Calculated properties

PrScAgZn (P4mm) by WC => net magnetic moment 0.62 μB/atom
trigonal InGa3Al2N6 (#156), +1.2% isotropic strain within the (0001) plane by PET-MAD-S 1.6 (machine-learned potential) => volume 11.9 Å³/atom
PdCoNi2 (F-43m) by optB88-vdW (remark: doubtful: it includes the strain energy of another functional's geometry) => formation energy 0.16 eV/atom
tetragonal HfSe2 (#137), at a pressure of 1 GPa by HSE => theoretical band gap 0.82 eV; vs measured: HfSe2 (P-3m1) at ambient pressure: band gap = 1.24 eV (300 K, transmittance and thermoreflectance)
hexagonal Sn4C3Ge (#186) by rev-vdW-DF2 => volume 19.0 Å³/atom
PdAu7 (Fm-3m) by PET-OMat-S (machine-learned potential) => volume 17.6 Å³/atom
Ti3C2Si (P63/mmc), -0.8% biaxial strain in the (0001) plane by CHGNet 0.3.0 (machine-learned potential) => volume 12.0 Å³/atom; vs measured: unstrained Ti3C2Si (P63/mmc): volume = 12.06 Å³/atom (diffraction)
NaLiSiH6 (F-43m), +1% uniaxial strain along [111] by PBEsol+D3(BJ) => lowest optical phonon at the zone centre (negative if imaginary) -198.1 cm⁻¹
WMoO4 (Cm), at 3 GPa by rev-vdW-DF2 (remark: doubtful) => mean electron effective mass 0.64 m_e
MgCdGe2O4 (R3m) by vdW-DF-C09 (remark: doubtful: it includes the strain energy of another functional's geometry) => formation energy -1.53 eV/atom
BaTiO3 (Pm-3m), on the lattice of BaSnO3 by GGA-PBE => bulk modulus 83 GPa; vs measured: unstrained BaTiO3 (cubic perovskite, Pm-3m): bulk modulus = 200 GPa
monoclinic Cu4HfSnO8 (#10) by SevenNet-l3i5 (machine-learned potential) => volume 11.9 Å³/atom